Computed values

## BaSc(AsO4)2 [C2/m]
r²SCAN results
mean atomic volume: 15.5 A^3/atom

## orthorhombic Sr3PdBi2 [Pnma]
r²SCAN+rVV10 results
mean atomic volume: 33.0 A^3/atom

## monoclinic barium indium oxide [C2/m]
r²SCAN results
mean atomic volume: 17.2 A^3/atom
measured: Ba2In2O5 (Ima2): volume 16.97 Å³/atom (diffraction)

## orthorhombic Sr2PtP3 [Fmmm]
r²SCAN results
mean atomic volume: 22.4 A^3/atom

## PdRh2Te6 [C2/m]
r²SCAN+rVV10 results
mean atomic volume: 24.4 A^3/atom

## tetragonal Ba4UTi3O12 [I4/mmm]
r²SCAN+U results
mean atomic volume: 13.9 A^3/atom

## Mg4Ni3Cu [P4/mmm]
r²SCAN results
mean atomic volume: 14.1 A^3/atom

## Sr3SnSe4 [P4/mmm]
r²SCAN+rVV10 results
mean atomic volume: 29.6 A^3/atom

## tetragonal MgAuZn2 [I-4m2]
r²SCAN results
mean atomic volume: 15.9 A^3/atom

## monoclinic CaCuGe2O6 [C2/c]
r²SCAN results
mean atomic volume: 11.9 A^3/atom
measured: CaCuGe2O6 (P21/c): volume 11.76 Å³/atom (298 K, diffraction)

## hexagonal LaInS2 [P63/mmc]
r²SCAN+rVV10 results
mean atomic volume: 28.5 A^3/atom

## tetragonal K4InPu3O12 [I4/mmm]
r²SCAN results
mean atomic volume: 15.0 A^3/atom

## tetragonal Mg9In2Sn [P4/mmm]
r²SCAN results
mean atomic volume: 22.2 A^3/atom

## rhombohedral K2CaZr3O8 [R3m]
r²SCAN results
mean atomic volume: 17.2 A^3/atom

## orthorhombic Ti2Zn3In3 [Pmmm]
r²SCAN results
mean atomic volume: 17.5 A^3/atom

## tetragonal LaBiOTe2 [P4/nmm]
r²SCAN+rVV10 results
mean atomic volume: 29.0 A^3/atom

## tetragonal Ca2IrAuN [P4/mmm]
r²SCAN results
mean atomic volume: 19.1 A^3/atom

## Sc2RuCu [P4/mmm]
r²SCAN results
mean atomic volume: 16.7 A^3/atom

## monoclinic AgGaAl4 [P21/m]
r²SCAN results
mean atomic volume: 16.4 A^3/atom

## Li3Ac2InPb4 [P-4m2]
r²SCAN results
mean atomic volume: 26.9 A^3/atom

## orthorhombic RbCuPaS3 [Cmcm]
r²SCAN+rVV10 results
mean atomic volume: 24.9 A^3/atom

## trigonal CsRbZrCl6 [P-31c]
r²SCAN+rVV10 results
mean atomic volume: 35.6 A^3/atom

## C9H14N2O7 [P21]
r²SCAN+rVV10 results
mean atomic volume: 8.4 A^3/atom

## Ag4SnF10 [I4/m]
r²SCAN results
mean atomic volume: 13.3 A^3/atom

## triclinic Li2BaPtCl8 [P-1]
r²SCAN+rVV10 results
mean atomic volume: 23.9 A^3/atom

## tetragonal LaNiIrSnP [P4/nmm]
r²SCAN results
mean atomic volume: 17.9 A^3/atom

## trigonal Cs2GdYS4 [P-3m1]
r²SCAN+rVV10 results
mean atomic volume: 28.9 A^3/atom

## monoclinic Li2SmSbSe4 [P2/m]
r²SCAN results
mean atomic volume: 23.8 A^3/atom

## NbAlB3 [Cmcm]
r²SCAN results
mean atomic volume: 9.5 A^3/atom

## monoclinic Ti2Au6In [C2/m]
r²SCAN results
mean atomic volume: 17.5 A^3/atom

## triclinic C32H28Br2CuN4 [P-1]
r²SCAN+rVV10 results
mean atomic volume: 9.8 A^3/atom

## TiPt6Ga [P4/mmm]
r²SCAN results
mean atomic volume: 15.0 A^3/atom